HSE06 run on Bi2Se3O10 (C2/c), Zn substituting for Se (4-fold site), 1 in 6 finished: calculated widest DOS gap near the Fermi level EF = 2.878 eV, calculated energy gap between occupied and unoccupied states = 0.792 eV
optB86b-vdW run on MgK2C2O6 (R-3m) finished: calculated widest DOS gap near the Fermi level EF = 4.169 eV, calculated energy gap between occupied and unoccupied states = 4.169 eV
HSE06 run on zinc selenide (P42/mnm) finished: calculated widest DOS gap near the Fermi level EF = 2.551 eV, calculated energy gap between occupied and unoccupied states = 2.551 eV; vs experiment: ZnSe (F-43m): band gap 2.69 eV
HSE06+D3(BJ) run on AsS (P212121), neutral As interstitial, 32-atom cell (remark: doubtful) finished: calculated widest DOS gap near the Fermi level EF = 1.041 eV; vs experiment: undoped AsS (P21/c): band gap 2.4 eV (single crystal, photoconductivity threshold)
PBE0 run on barium aluminate (P6322) finished: calculated widest DOS gap near the Fermi level EF = 6.347 eV, calculated energy gap between occupied and unoccupied states = 6.347 eV; vs experiment: BaAl2O4 (P63): optical gap 6.5 eV (roughly, at 10 K, by ultraviolet excitation spectroscopy, on a powder)
GAM run on SnGe2Si5 (Pm), C substituting for Ge (C_Ge) (next to 3 Si and 1 Sn), 1 in 8 finished: calculated widest DOS gap near the Fermi level EF = 0.377 eV, calculated energy gap between occupied and unoccupied states = 0.377 eV
HSE06 run on Ti3Pb2SrO9 (Pm) finished: calculated widest DOS gap near the Fermi level EF = 3.270 eV, calculated energy gap between occupied and unoccupied states = 3.270 eV
M05-2X run on zinc aluminate spinel finished: calculated widest DOS gap near the Fermi level EF = 9.742 eV, calculated energy gap between occupied and unoccupied states = 9.742 eV
HSE06+D3(BJ) run on AlGa7TeSe7 (P3m1), neutral Se vacancy (V_Se) (site 6 of 7), 48-atom cell finished: calculated widest DOS gap near the Fermi level EF = 0.838 eV, calculated energy gap between occupied and unoccupied states = 0.838 eV
HSE06 run on vacancy-ordered double perovskite Rb2ZrCl6 (Fm-3m), neutral Rb vacancy, 36-atom cell finished: calculated widest DOS gap near the Fermi level EF = 4.801 eV, calculated energy gap between occupied and unoccupied states = 0.000 eV, maximum spin magnetic moment on a single atom = 0.042 μ_B
HSE06 run on lithium aluminum selenide (I-42d), neutral Al vacancy (V_Al), 32-atom cell finished: calculated widest DOS gap near the Fermi level EF = 1.475 eV, calculated energy gap between occupied and unoccupied states = 1.007 eV, total spin moment ms of the cell = 1 μ_B, maximum spin magnetic moment on a single atom = 0.494 μ_B; vs experiment: undoped LiAlSe2 (Pna21): band gap 3.6 eV (powder, optical band gap)
N12-SX run on hexagonal beta-CuCNS, Ti substituting for Cu (Ti_Cu), 1 in 8 finished: calculated widest DOS gap near the Fermi level EF = 0.980 eV, calculated energy gap between occupied and unoccupied states = 0.928 eV, total spin moment ms of the cell = 3 μ_B, maximum spin magnetic moment on a single atom = 1.669 μ_B; vs experiment: undoped CuCNS (P63mc): band gap 3.6 eV